First-principles data

r2SCAN+D3(BJ)-ATM gives Nb2W2GeSi7 [P4mm] a mean atomic volume of 14 A^3/atom.

r2SCAN+rVV10 predicts that NiZrSi [C2/m] has a mean atomic volume of 15 A^3/atom.

mBEEF predicts that AlCd2PN4 [Pmn2_1] has a mean atomic volume of 12 A^3/atom.

MACE-MPA-0 (machine-learned potential) predicts that Be2Ge2BiSb3 [C2] has a mean atomic volume of 27 A^3/atom.

r²SCAN gives GaNiNb6 [Pm-3] a mean atomic volume of 17 A^3/atom.

GFN1-xTB (tight binding) gives GeSiC2 [P-4m2] (at 10 GPa) a mean atomic volume of 11 A^3/atom.

r²SCAN predicts that ZnMg2O3 [Immm] (4 GPa) has a mean atomic volume of 9 A^3/atom.

rVV10 predicts that As2OS2 [P1] has a mean atomic volume of 21 A^3/atom.

HSE06 predicts that Ba2Sr2Bi2O [I4/mmm] has a mean atomic volume of 35 A^3/atom.

vdW-DF3-opt1 gives AlNi2Zr [P6_3/mmc] a mean atomic volume of 14 A^3/atom.

PBEsol+D3(BJ) gives InGa2AlAs2P2 [P2] a mean atomic volume of 22 A^3/atom.

mBEEF gives K2PBr5 [I4mm] a mean atomic volume of 35 A^3/atom.

HSE06 gives Au4Rb4Se2TeS [Imm2] a mean atomic volume of 35 A^3/atom.

SevenNet-l3i5 (machine-learned potential) gives Mg4Pt2GaGe [P-6m2] a mean atomic volume of 18 A^3/atom.

PET-OMat-S (machine-learned potential) gives ZnFeZr2 [P4/mmm] a mean atomic volume of 17 A^3/atom.

HSE06 gives Pd3Hf [Pm-3m] a mean atomic volume of 16 A^3/atom. In the lab, Pd3Hf (P63/mmc) shows a volume of 15.57 Å³/atom (diffraction).

TPSS gives Pt2TaMg [P4/mmm] a mean atomic volume of 16 A^3/atom.

r²SCAN gives Mg3ZnS2Se2 [R3m] a mean atomic volume of 24 A^3/atom.

optPBE-vdW gives TaMnIrAl [F-43m] (-0.75% uniaxial strain along [111]) a mean atomic volume of 14 A^3/atom.

LDA gives Ni2PdMn [P4/mmm] a mean atomic volume of 12 A^3/atom.

r2SCAN+rVV10 gives Ga2CaS3Se [P1] a mean atomic volume of 23 A^3/atom.

r²SCAN predicts that Li2NaBrI2 [I4/mmm] has a mean atomic volume of 27 A^3/atom.

GFN1-xTB (tight binding) gives MoW3Se8 [P-6m2] (biaxial ε_∥ = +2.4%, (0001) plane) (remark: doubtful: it relaxed to a cell whose proportions differ from the given one's by over 8%) a mean atomic volume of 20 A^3/atom.

HSE12s gives NbCrN [P4/nmm] a mean atomic volume of 11 A^3/atom. When it is measured, the volume is 11.36 Å³/atom (diffraction).